formula  symmetry  experimental value  method  bulk modulus K [GPa]
IrCoAl2  P4/mmm  -  SevenNet-l3i5 (machine-learned potential)  216
cubic tin nitride (Sn3N4)  I-43d  Sn3N4 (Fd-3m): bulk modulus 158 GPa (powder, high-pressure X-ray diffraction in argon)  PET-OMat-S+D3(BJ) (machine-learned potential)  71
orthorhombic LiRh4Au2Cd  Pmmm  -  PET-OMat-S (machine-learned potential)  136
trigonal ordered In0.5Ga0.5P  P3m1  -  PET-OMat-S (machine-learned potential)  65
Al4PAs3  Amm2  -  r²SCAN  79
tetragonal TiAlN2  P-4m2  -  PET-MAD-S 1.6 (machine-learned potential)  194
rhombohedral CdCu4S5  R3m  -  PET-MAD-S 1.6 (machine-learned potential)  81
monoclinic Sr2HfTiO6  C2/m  -  MACE-MPA-0 (machine-learned potential)  164
tetragonal KMgBi  P4/nmm  -  r²SCAN  22
monoclinic SnSi4C2Ge3  Cm  -  PET-OMat-S (machine-learned potential)  95
tetragonal TiMoN  I4_1md  -  SevenNet-l3i5 (machine-learned potential)  224
α-magnesium antimonide  -  bulk modulus 38 GPa (trigonal CaAl2Si2-type, 300 K, equation of state fit to powder XRD)  PET-OMAD-S (machine-learned potential)  45